{"compound": "orthorhombic N₂PtRb₂", "space_group": "Immm, No. 71", "method": "r2SCAN+rVV10", "magnetization M [Bohr magnetons per atom]": 0.00}
{"compound": "trigonal Cl₆Rb₂Th", "space_group": "P3̄m1, No. 164", "method": "r2SCAN0", "calculated bandgap energy [eV]": 7.41}
{"compound": "ZrTi5Be2N2", "space_group": "Amm2", "method": "r²SCAN", "mean atomic volume [Å^3/atom]": 13.1}
{"compound": "monoclinic SrFe₂O₄·H₂O", "space_group": "Cm, No. 8", "method": "r2SCAN+rVV10", "mean atomic volume [Å^3/atom]": 10.5}
{"compound": "hexagonal Be₃NbNi₂", "space_group": "P6/mmm, No. 191", "method": "PBEsol, at 300 K with vibrations", "mean atomic volume at T = 300 K from the PBEsol functional with lattice vibrations [Å^3/atom]": 10.47}
{"compound": "LiLuTl", "space_group": "P63/mmc", "method": "r²SCAN", "K_0 [GPa]": 53}
{"compound": "orthorhombic GaLiTe₂", "space_group": "Pna2₁, No. 33", "method": "r2SCAN+rVV10", "crystallographic density D_x [g/cc]": 4.66, "energy above the lowest-energy combination of other phases [meV/atom]": -15, "cohesive energy [eV/atom]": 3.13}
{"compound": "monoclinic Cl₃Er₂", "space_group": "C2/m, No. 12", "method": "vdW-DF3-opt2", "mean atomic volume [Å^3/atom]": 24.4}
{"compound": "cubic Co₃Fe₁₁Sn₂", "space_group": "Pm3̄m, No. 221", "method": "r²SCAN", "calculated bandgap energy [eV]": 0.00}
{"compound": "orthorhombic CrMnO₄", "space_group": "Cmcm, No. 63", "method": "DFT (r2SCAN)", "r²SCAN bandgap before the G₀W₀ correction [eV]": 0.39}
{"compound": "La4Cu3Sb5As3", "space_group": "Pmm2", "method": "the learned potential PET-MAD, at its own relaxed structure and not DFT's", "mean atomic volume of the MLFF-optimized structure [Å^3/atom]": 24.61, "formation energy from a machine learning potential at its own optimized geometries [eV/atom]": -0.931, "MLIP energy above competing phases (MLIP-relaxed structures) [meV/atom]": 18}
{"compound": "monoclinic CuFFeH₂O₃", "space_group": "Cc, No. 9", "method": "r2SCAN+rVV10", "highest magnetic moment on any atom [μ_B]": 3.74, "net magnetization [T]": 0.00, "magnetic energy difference ΔE = E_other − E_FM (lowest-energy other order) [meV per magnetic atom]": -71}
{"compound": "trigonal GdKO₈Se₂", "space_group": "P3̄m1, No. 164", "method": "r²SCAN", "K_0 [GPa]": 28}
{"compound": "Co2AlB", "space_group": "Fm-3m", "method": "r²SCAN", "ΔE_f [eV/atom]": -0.05}
{"compound": "cubic ordered TiTa₀.₅Nb₀.₅", "space_group": "F4̄3m, No. 216", "method": "PBE", "ΔE_f [eV/atom]": 0.05}
{"compound": "monoclinic F₃Mn", "space_group": "C2/c, No. 15", "method": "r2SCAN+U", "magnetization M [Bohr magnetons per atom]": 1.00}
{"compound": "trigonal NaO₂V", "space_group": "P3m1, No. 156", "method": "r²SCAN", "crystallographic density D_x [g/cc]": 4.24, "energy above the lowest-energy combination of other phases [meV/atom]": 22, "cohesive energy [eV/atom]": 5.24}
{"compound": "monoclinic CeCrO₆Os", "space_group": "P2₁/c, No. 14", "method": "r2SCAN+U", "calculated bandgap energy [eV]": 0.81}
{"compound": "GaAl(BO3)2", "space_group": "R-3", "method": "PBE", "ΔE_f [eV/atom]": -2.39}
{"compound": "LiAlH4", "space_group": "I-4", "method": "DD-RSH-CAM", "calculated bandgap energy [eV]": 9.04}
{"compound": "monoclinic I₃Zr", "space_group": "C2/m, No. 12", "method": "HSE06", "calculated lowest direct bandgap [eV]": 1.26}
{"compound": "tetragonal BrF₂LiPb", "space_group": "P4mm, No. 99", "method": "HSE06", "calculated lowest direct bandgap [eV]": 5.15}
{"compound": "trigonal B₂FKO₃", "space_group": "P3, No. 143", "method": "r²SCAN", "magnetization M [Bohr magnetons per atom]": 0.00}
{"compound": "monoclinic Cs₂Cu₃F₁₂Na", "space_group": "C2, No. 5", "method": "r²SCAN", "mean atomic volume [Å^3/atom]": 15.2}
{"compound": "monoclinic LiLuS₂", "space_group": "C2, No. 5", "method": "r²SCAN", "mean atomic volume [Å^3/atom]": 19.4}
{"compound": "tetragonal BBaCo₂Zn₂", "space_group": "P4/mmm, No. 123", "method": "r²SCAN", "crystallographic density D_x [g/cc]": 6.67, "energy above the lowest-energy combination of other phases [meV/atom]": 181, "cohesive energy [eV/atom]": 3.46, "density of states at the Fermi energy [per eV per atom]": 0.37}
{"compound": "trigonal Br₆MnTc", "space_group": "P3̄1m, No. 162", "method": "r2SCANh", "highest magnetic moment on any atom [μ_B]": 4.48, "net magnetization [T]": 0.09, "magnetic energy difference ΔE = E_other − E_FM (lowest-energy other order) [meV per magnetic atom]": -59}
{"compound": "rhombohedral ordered Li₄Sn₀.₅Si₀.₅", "space_group": "R3̄m, No. 166", "method": "r²SCAN", "ΔE_f [eV/atom]": -0.29}
{"compound": "CdInAlSe4", "space_group": "I-4", "method": "r2SCAN+rVV10", "crystallographic density D_x [g/cc]": 4.95, "energy above the lowest-energy combination of other phases [meV/atom]": 0, "cohesive energy [eV/atom]": 3.48}
{"compound": "triclinic O₆UV₂", "space_group": "P1̄, No. 2", "method": "r2SCAN+U", "calculated lowest direct bandgap [eV]": 0.44}
{"compound": "tetragonal CaMnN₂", "space_group": "I4̄2d, No. 122", "method": "PBEsol", "ΔE_f [eV/atom]": -0.68}
{"compound": "trigonal Cd₂EuP₂", "space_group": "P3̄m1, No. 164", "method": "r²SCAN", "magnetization M [Bohr magnetons per atom]": 1.40, "lab value": "saturation moment per atom 1.38 μB (trigonal CaAl2Si2-type, 1.8 K, magnetometry)"}